1. bulk Janus 3R-MoSSe: LDA (VWN) calculated band gap 0.63 eV; vs experiment: MoSSe (P3m1): band gap = 1.96 eV (film, 1 layer, 13 K, scanning tunnelling spectroscopy)
2. ordered W0.5Mo0.5O3 (Amm2): PBE (remark: doubtful: the gap is so narrow that the bands may be crossed or inverted) calculated band gap 0.05 eV
3. ordered Hg0.5Zn0.5Se (R3m), (11-20) facet, 4.1 Å film: PBEsol calculated band gap 1.66 eV
4. antimony oxysulfide (Sb2OS2), 2D sheet: r2SCAN calculated band gap 2.26 eV
5. TaVC2 (P4/mmm), (110) facet, 10.8 Å film: PW91 calculated band gap 0.00 eV
6. BiSbSe3 (R3m), sheet, 3 layers: HSEsol calculated band gap 0.66 eV
7. ordered Mg0.2Zn0.8O (Imm2): optB88-vdW calculated band gap 1.19 eV; vs experiment: Mg0.2Zn0.8O (alloy, wurtzite, P63mc): optical gap = 3.75 eV (film, 300 K, nominal composition, Mg fraction 0.1725 by EDX, Tauc plot of absorption)
8. PdPtPb8 (C222): PBE calculated band gap 0.00 eV
9. Bi3SbTe6 (Cm): r2SCAN+rVV10 calculated band gap 0.55 eV
10. orthorhombic germanium(II) selenide, 2D sheet, 1 layer: PW91 calculated band gap 1.15 eV; vs experiment: GeSe (Pnma): band gap = 1.26 eV (nanostructure, 4 layers, diffuse reflectance)
11. monoclinic indium(II) selenide, 2D sheet, 4 layers: LDA calculated band gap 1.15 eV; vs experiment: InSe (R3m): band gap = 1.47 eV (nanostructure, 5 layers, 300 K, Photoluminescence)
12. ordered CaSe0.5Te0.5 (R3m), (11-20) facet, 4.7 Å film: WC calculated band gap 2.62 eV
13. orthorhombic barium dihydride, (100) facet, 16.6 Å film: WC calculated band gap 2.62 eV
14. ordered ZnSe0.5Te0.5 (P3m1), (11-20) facet, 6.3 Å film: HSE06@PBE calculated band gap 2.84 eV; vs experiment: bulk ZnSe0.5Te0.5 (alloy, F-43m): band gap = 2.3 eV
15. LaB3C3 (R3m): PBEsol calculated band gap 0.00 eV
16. Y2HfGeO7 (Cm): HSE06@PBE calculated band gap 6.07 eV
17. zinc-blende Si0.5Ge0.5 (F-43m), (110) facet, 3.9 Å film, hydrogen-capped: HSE06@PBE calculated band gap 2.86 eV; vs experiment: Si0.5Ge0.5 (alloy, amorphous): optical gap = 1.43 eV (film, hydrogenated a-Si,Ge:H, about 50 at.% Ge, magnetron sputtered, Tauc plot)
18. omega-phase zirconium, (0001) facet, 14.5 Å film: PBE calculated band gap 0.00 eV; vs experiment: bulk Zr (ω, P6/mmm): band gap = 0 eV (a metal, no gap)
19. ordered Sn0.2Si0.8 (C2/m): r2SCAN calculated band gap 0.43 eV
20. zinc tin nitride (ZnSnN2) (R3m), (11-20) facet, 5.1 Å film: PBE calculated band gap 0.25 eV
21. moganite (SiO2) (C2/c), (001) surface, 13.7 Å film: PBE0@PBE calculated band gap 4.80 eV; vs experiment: bulk SiO2 (amorphous, fused silica): band gap = 9.0 eV (298 K)
22. LiNbS3 (R3c), (11-20) facet, 12.6 Å film: HSE06@PBE calculated band gap 1.90 eV
23. TiSiN2O (Cc): HSE03 calculated band gap 3.50 eV
24. wurtzite AlN (P63mc), (10-10) surface, 10.8 Å film: HSE06@PBE calculated band gap 3.94 eV; vs experiment: bulk AlN (wurtzite, P63mc): band gap = 6.2 eV (298 K)